Calculated properties

DD-RSH-CAM predicts that a H_i^{0} center in rhombohedral AlFeLa2O6 [R-3, #148] (40-site supercell) (remark: not the ground state; doubtful) has a theoretical width of the largest electronic gap close to EF of 2.588 eV. In experiments on Ag2CO3 (P21/m), the band gap is 2.5 eV (monoclinic). DD-RSH-CAM gives Ag2CO3 [P21/m] a theoretical width of the largest electronic gap close to EF of 3.145 eV and a theoretical E_LUMO − E_HOMO of 3.145 eV. In the lab, ZnS (P63mc) shows a band gap of 3.83 eV (8H). r2SCANh predicts that 8H-ZnS has a theoretical width of the largest electronic gap close to EF of 3.400 eV and a theoretical E_LUMO − E_HOMO of 3.400 eV. Experiment gives undoped CdCu2GeSe4 (I-42m) a band gap of 1.14 eV (powder, external quantum efficiency edge). hybrid DFT (HSE06) gives a Rh_Ge center in stannite CdCu2GeSe4 (1-in-4 replacement) a theoretical width of the largest electronic gap close to EF of 0.645 eV and a theoretical E_LUMO − E_HOMO of 0.000 eV. HISS gives a Pb_Sn center in monoclinic SnCa2GeTe4 [P2/m, #10] (1-in-4 replacement) a theoretical width of the largest electronic gap close to EF of 1.843 eV and a theoretical E_LUMO − E_HOMO of 1.843 eV. hybrid DFT (HSE06) gives tetragonal ordered Cs0.75Rb0.25Br [I4/mmm, #139] a theoretical width of the largest electronic gap close to EF of 5.378 eV and a theoretical E_LUMO − E_HOMO of 5.378 eV. vdW-DF-C09 predicts that Sn substituting for Y in YInSe2 [R-3m] (1 in 7) has a theoretical width of the largest electronic gap close to EF of 0.773 eV and a theoretical E_LUMO − E_HOMO of 0.000 eV. DFT (LDA) gives Zn substituting for Ge in β-Ge3N4 [P63/m] (1 in 18) (remark: doubtful: the moment doesn't fit the electron count, so bands are partly filled on this k-mesh) a theoretical width of the largest electronic gap close to EF of 1.917 eV and a theoretical E_LUMO − E_HOMO of 0.000 eV. HISS gives Bi substituting for Si in MgCu2SiSe4 [Pmn21] (1 in 4) a theoretical width of the largest electronic gap close to EF of 1.506 eV, a net spin magnetisation per cell of 1 Bohr magnetons and a maximum local spin moment of 0.147 Bohr magnetons. Experimentally, CdGeP2 (chalcopyrite, I-42d) has a band gap of 1.72 eV (300 K, direct, undoped). CAM-B3LYP gives Si substituting for P in chalcopyrite CdGeP2 [I-42d] (1 in 16) (remark: doubtful) a theoretical width of the largest electronic gap close to EF of 2.806 eV. GAM predicts that a Se_Cl center in monoclinic Ba4As2ClI [P2/m, #10] (1-in-4 replacement) has a theoretical width of the largest electronic gap close to EF of 0.958 eV and a theoretical E_LUMO − E_HOMO of 0.113 eV. DFT (r2SCAN) gives an As_Si center in orthorhombic Ba2Si [Pnma, #62] (1-in-8 replacement) a theoretical width of the largest electronic gap close to EF of 0.216 eV and a theoretical E_LUMO − E_HOMO of 0.000 eV. Experimentally, CuPS3 (P42/mnm) has a band gap of 2.2 eV (298 K, UV-vis diffuse reflectance). DFT (LDA) gives CuPS3 [P42/mnm] a theoretical width of the largest electronic gap close to EF of 1.074 eV and a theoretical E_LUMO − E_HOMO of 1.074 eV. DD-PBE0 gives a Ti_Lu center in monoclinic LuYLa2O6 [P2_1/c, #14] (1-in-4 replacement) (remark: doubtful) a theoretical width of the largest electronic gap close to EF of 3.255 eV. SCAN0 gives a Cl_Se center in monoclinic FeRbSe2 [C2/c, #15] (1-in-16 replacement) a theoretical width of the largest electronic gap close to EF of 3.202 eV, a theoretical E_LUMO − E_HOMO of 3.202 eV, a net spin magnetisation per cell of 1 Bohr magnetons and a maximum local spin moment of 3.859 Bohr magnetons. hybrid DFT (HSE06) predicts that hexagonal CuMg2Ca2P3 [P6_3/mmc, #194] has a theoretical width of the largest electronic gap close to EF of 1.164 eV and a theoretical E_LUMO − E_HOMO of 1.164 eV. DFT (LDA) gives InSnI3 [Cmcm] a theoretical width of the largest electronic gap close to EF of 1.327 eV and a theoretical E_LUMO − E_HOMO of 1.327 eV. r2SCANh gives a Ge_Sn center in tetragonal SnMgCa [P4/nmm, #129] (1-in-8 replacement) (remark: doubtful) a theoretical width of the largest electronic gap close to EF of 0.471 eV and a theoretical E_LUMO − E_HOMO of 0.471 eV. hybrid DFT (HSE06) gives a P_S center (site 1 of 3) in monoclinic Zn5MgS3Se3 [Pm, #6] (1-in-6 replacement) a theoretical width of the largest electronic gap close to EF of 2.231 eV and a theoretical E_LUMO − E_HOMO of 0.000 eV. HSE12s predicts that a S_O center (4-fold site) in cubic Co4B6O13 [I-43m, #217] (1-in-26 replacement) (remark: not the ground state) has a theoretical width of the largest electronic gap close to EF of 5.278 eV, a theoretical E_LUMO − E_HOMO of 5.278 eV, a net spin magnetisation per cell of 24 Bohr magnetons and a maximum local spin moment of 2.705 Bohr magnetons. hybrid DFT (HSE06) predicts that Si substituting for P (site 2 of 5) in In6P5As [Pm] (1 in 10) has a theoretical width of the largest electronic gap close to EF of 0.888 eV and a theoretical E_LUMO − E_HOMO of 0.000 eV. DFT (LDA) predicts that triclinic ordered GaSe0.375S0.625 [P1, #1] has a theoretical width of the largest electronic gap close to EF of 1.032 eV and a theoretical E_LUMO − E_HOMO of 1.032 eV. r2SCAN0 gives trigonal In4P2AsSb [P3m1, #156] (remark: doubtful: the k-mesh, or the interpolation on it, may be too coarse) a theoretical width of the largest electronic gap close to EF of 1.017 eV and a theoretical E_LUMO − E_HOMO of 1.017 eV. hybrid DFT (HSE06) predicts that monoclinic K2H2FeOF5 [C2/c, #15] has a theoretical width of the largest electronic gap close to EF of 4.936 eV, a theoretical E_LUMO − E_HOMO of 4.936 eV and a maximum local spin moment of 4.334 Bohr magnetons.